Computed values

| formula | space group | method | result | observed |
|---|---|---|---|---|
| CaMg2Al2N4 | Cm | PBEsol | Voigt–Reuss–Hill shear modulus 78.11 GPa; Hill Young's modulus EH 196.1 GPa; VRH Poisson's ratio 0.255 | - |
| rhombohedral RbNbCl₆ | R-3m, rhombohedral | PET-MAD-S 1.6 (machine-learned potential) | Voigt–Reuss–Hill shear modulus 5.36 GPa; Hill Young's modulus EH 14.08 GPa; elastic tensor component C11 16.71 GPa; elastic tensor component C12 10.85 GPa; elastic tensor component C13 7.06 GPa; elastic tensor component C33 32.13 GPa | - |
| SnGe4S2Se3 | R3m | MACE-MPA-0 (machine-learned potential) | Voigt–Reuss–Hill shear modulus 15.10 GPa; Hill Young's modulus EH 39.32 GPa; elastic tensor component C11 77.15 GPa; elastic tensor component C12 25.86 GPa; elastic tensor component C13 26.59 GPa; elastic tensor component C33 28.35 GPa | - |
| cubic MgScZrIr | F-43m, cubic | PBEsol | Voigt–Reuss–Hill shear modulus 46.60 GPa; Hill Young's modulus EH 124.4 GPa; elastic tensor component C11 177.6 GPa; elastic tensor component C12 99.62 GPa; elastic tensor component C44 52.47 GPa; VRH Poisson's ratio 0.335 | - |
| tetragonal Nb₄MoGe₃ | I4/mcm, tetragonal | SevenNet-0 (machine-learned potential) | Voigt–Reuss–Hill shear modulus 43.47 GPa; Hill Young's modulus EH 120.5 GPa; elastic tensor component C11 265.1 GPa; elastic tensor component C12 147.8 GPa; elastic tensor component C13 135.2 GPa; elastic tensor component C33 228.8 GPa | - |
| Sc2TaV5Ru8 | I4/mmm | PET-OMat-S (machine-learned potential) | Voigt–Reuss–Hill shear modulus 88.89 GPa; Hill Young's modulus EH 232.7 GPa; maximum phonon frequency at Γ (simulation cell) 315.0 cm^-1; ΔE_mix vs. P4/mmm ScV₃Ru₄ and P4/mmm ScTa₃Ru₄ 9.743 meV per atom; VRH Poisson's ratio 0.309; polycrystalline P-wave velocity 5.813 km/s | - |
| triclinic ordered Zn₀.₅Hg₀.₅GePAs | P1, triclinic | MACE-MPA-0 (machine-learned potential) | Voigt–Reuss–Hill shear modulus 25.07 GPa; Hill Young's modulus EH 66.73 GPa; maximum phonon frequency at Γ (simulation cell) 328.6 cm^-1; ΔE_mix vs. Cc ZnGePAs and Cc HgGePAs 1.854 meV per atom; VRH Poisson's ratio 0.331; polycrystalline P-wave velocity 4.212 km/s | - |
| Zn4SeTe2S | Cm | PET-OMat-S (machine-learned potential) | Voigt–Reuss–Hill shear modulus 25.06 GPa; Hill Young's modulus EH 64.51 GPa; maximum phonon frequency at Γ (simulation cell) 266.6 cm^-1; ΔE_mix vs. Cm Zn₄SeTe₃ and Cm Zn₄SeS₃ 30.40 meV per atom; VRH Poisson's ratio 0.287; polycrystalline P-wave velocity 4.063 km/s | - |
| tetragonal ordered Sr₀.₅Ca₀.₅Te₂ | P4/nbm, tetragonal | PBEsol | Voigt–Reuss–Hill shear modulus 21.68 GPa; Hill Young's modulus EH 54.85 GPa; elastic tensor component C11 65.69 GPa; elastic tensor component C12 43.21 GPa; elastic tensor component C13 20.75 GPa | - |
| orthorhombic strontium yttrium oxide (SrY₂O₄) | Cmcm, orthorhombic | SevenNet-0 (machine-learned potential) | Voigt–Reuss–Hill shear modulus 50.32 GPa; Hill Young's modulus EH 131.1 GPa; VRH Poisson's ratio 0.303; polycrystalline P-wave velocity 5.904 km/s; transverse elastic wave velocity in the polycrystal 3.139 km/s; Debye temperature from elastic constants 420.6 K | SrY2O4 (CaFe2O4 type, orthorhombic, Pnma): Young's modulus = 162 GPa (ceramic, 298 K, about 99% dense, ultrasonic pulse-echo); SrY2O4 (Pnma): shear modulus = 64 GPa (polycrystal, 99% dense, ultrasonic pulse-echo), longitudinal speed of sound = 6.175 km/s (polycrystal, 99% dense, ultrasonic pulse-echo), transverse speed of sound = 3.479 km/s (polycrystal, 99% dense, ultrasonic pulse-echo), Debye temperature = 471 K (ceramic, from elastic constants, ultrasonic pulse-echo) |
| orthorhombic Ti₆NbBi | Amm2, orthorhombic | PET-OMat-S (machine-learned potential) | Voigt–Reuss–Hill shear modulus 31.55 GPa; Hill Young's modulus EH 86.10 GPa; VRH Poisson's ratio 0.365; polycrystalline P-wave velocity 4.707 km/s; transverse elastic wave velocity in the polycrystal 2.172 km/s; Debye temperature from elastic constants 276.5 K | - |
| Y2Ge3 | Immm | PET-OMat-S (machine-learned potential) | Voigt–Reuss–Hill shear modulus 46.29 GPa; Hill Young's modulus EH 114.3 GPa; VRH Poisson's ratio 0.235; polycrystalline P-wave velocity 4.736 km/s; transverse elastic wave velocity in the polycrystal 2.787 km/s; Debye temperature from elastic constants 327.9 K | - |
| Sn3S4Se2 | P3m1 | LDA | Voigt–Reuss–Hill shear modulus 22.25 GPa; Hill Young's modulus EH 55.86 GPa; elastic tensor component C11 124.6 GPa; elastic tensor component C12 35.94 GPa | - |
| Mg4Al3GaS10 | Cm | MACE-MPA-0+D3(BJ) (machine-learned potential) | Voigt–Reuss–Hill shear modulus 27.23 GPa; Hill Young's modulus EH 69.19 GPa; maximum phonon frequency at Γ (simulation cell) 571.7 cm^-1; ΔE_mix vs. P-3m1 Mg₂Ga₂S₅ and P-3m1 Mg₂Al₂S₅ -2.213 meV per atom; VRH Poisson's ratio 0.270 | - |
| HfZr2N | R-3m | PET-OMat-S (machine-learned potential) | Voigt–Reuss–Hill shear modulus 49.59 GPa; Hill Young's modulus EH 130.5 GPa; elastic tensor component C11 237.4 GPa; elastic tensor component C12 72.42 GPa; elastic tensor component C13 60.05 GPa; elastic tensor component C33 209.0 GPa | - |
| monoclinic In₅N₂AsSb₂ | Cm, monoclinic | PET-MAD-S 1.6 (machine-learned potential) | Voigt–Reuss–Hill shear modulus 27.57 GPa; Hill Young's modulus EH 72.69 GPa; VRH Poisson's ratio 0.318; polycrystalline P-wave velocity 4.061 km/s; transverse elastic wave velocity in the polycrystal 2.096 km/s; Debye temperature from elastic constants 241.0 K | - |